- orthorhombic RbFr4Br5 [Immm, #71]: DFT-PBEsol volume per atom 47.6 Å³/atom
- MnIr3 [P63/mmc]: DFT (r2SCAN) (remark: not the ground state) volume per atom 13.9 Å³/atom
- monoclinic Ir3Se2Te4 [C2/m, #12]: DFT-PBEsol volume per atom 22.0 Å³/atom
- rocksalt SrO [Fm-3m, #225]: r2SCAN+rVV10 volume per atom 17.1 Å³/atom [expt.: volume = 17.01 Å³/atom (diffraction)]
- triclinic CoPdAg2F6 [P-1, #2]: DFT-PBEsol volume per atom 12.9 Å³/atom
- WC-type VN [P-6m2]: PET-OMAD-S (machine-learned potential) volume per atom 8.3 Å³/atom [expt.: VN (Fm-3m): volume = 8.79 Å³/atom (diffraction)]
- orthorhombic CuLiNaAs [Ama2, #40]: HSEsol volume per atom 18.3 Å³/atom
- triclinic HgCu2SiS2Se2 [P1, #1]: DFT-PBEsol volume per atom 20.5 Å³/atom